With r²SCAN, from the Fermi surface, we obtain for Sc2RhGa in P4/mmm a mean free-carrier plasma frequency ωpl of 4.64 eV.
Calculations on tetragonal Sc2OsZn in P4/mmm with r²SCAN, from the Fermi surface yield a mean free-carrier plasma frequency ωpl of 4.74 eV.
With r²SCAN+rVV10, from the Fermi surface, we obtain for rhombohedral Bi3Se4 in R-3m a mean free-carrier plasma frequency ωpl of 3.10 eV.
In experiments on NbN (Fm-3m), the plasma energy is 7.17 eV (film, 295 K, Drude-Lorentz fit to published optical spectra). With r²SCAN, from the Fermi surface, we obtain for anti-NiAs-type NbN a mean free-carrier plasma frequency ωpl of 3.10 eV.
With r²SCAN+rVV10, from the Fermi surface, we obtain for monoclinic Sr3Mg2Sb4 in C2/m a mean free-carrier plasma frequency ωpl of 1.05 eV.
Calculations on Cu3In2 in P-3m1 with r²SCAN, from the Fermi surface yield a mean free-carrier plasma frequency ωpl of 6.87 eV.
Calculations on tetragonal SrAg2Bi2 in P4/nmm with r²SCAN, from the Fermi surface yield a mean free-carrier plasma frequency ωpl of 4.15 eV.
With r²SCAN, from the Fermi surface, we obtain for orthorhombic ZrMoAl in Imma a mean free-carrier plasma frequency ωpl of 4.23 eV.
With r²SCAN, from the Fermi surface, we obtain for BaLaNb2O6 in Cmmm a mean free-carrier plasma frequency ωpl of 3.70 eV.
Calculations on Ba5InI4 in I4/m with r²SCAN, from the Fermi surface yield a mean free-carrier plasma frequency ωpl of 1.79 eV.
With r²SCAN, from the Fermi surface, we obtain for TiFeAs in P-62m a mean free-carrier plasma frequency ωpl of 1.71 eV.
With r²SCAN, from the Fermi surface, we obtain for In3Te2 in R-3m a mean free-carrier plasma frequency ωpl of 4.35 eV.
With r²SCAN, from the Fermi surface, we obtain for orthorhombic AcPt2In4 in Pnma a mean free-carrier plasma frequency ωpl of 3.92 eV.
With r²SCAN, from the Fermi surface, we obtain for hexagonal Sc2AlB2 in P-6m2 a mean free-carrier plasma frequency ωpl of 5.36 eV.
With r²SCAN+rVV10, from the Fermi surface, we obtain for hexagonal TiS in P-6m2 a mean free-carrier plasma frequency ωpl of 1.32 eV.
With r²SCAN, from the Fermi surface, we obtain for orthorhombic TiWNi6 in Pmm2 a mean free-carrier plasma frequency ωpl of 3.25 eV.
Calculations on tetragonal Sr2Nb5O9 in P4/mmm with r²SCAN, from the Fermi surface yield a mean free-carrier plasma frequency ωpl of 3.09 eV.
Calculations on 1T-MoS2 with r²SCAN+rVV10, from the Fermi surface yield a mean free-carrier plasma frequency ωpl of 3.31 eV.
Calculations on tetragonal MgHf4N5 in I4/m with r²SCAN, from the Fermi surface yield a mean free-carrier plasma frequency ωpl of 6.21 eV.
As measured, TaC (Fm-3m) has a plasma energy of 7.9 eV (fit to optical phase data). With r²SCAN, from the Fermi surface, we obtain for B1 TaC a mean free-carrier plasma frequency ωpl of 8.48 eV.
Calculations on orthorhombic LiCa3Sb in Cmcm with r²SCAN, from the Fermi surface yield a mean free-carrier plasma frequency ωpl of 2.59 eV.
With r²SCAN+rVV10, from the Fermi surface, we obtain for tetragonal Cu2GeSe4 in I-42m a mean free-carrier plasma frequency ωpl of 3.42 eV.
With r²SCAN, from the Fermi surface, we obtain for triclinic Pd4Cu5Sb in P-1 a mean free-carrier plasma frequency ωpl of 4.86 eV.
Calculations on monoclinic Ni4AlGe3 in Cm with r²SCAN, from the Fermi surface yield a mean free-carrier plasma frequency ωpl of 4.84 eV.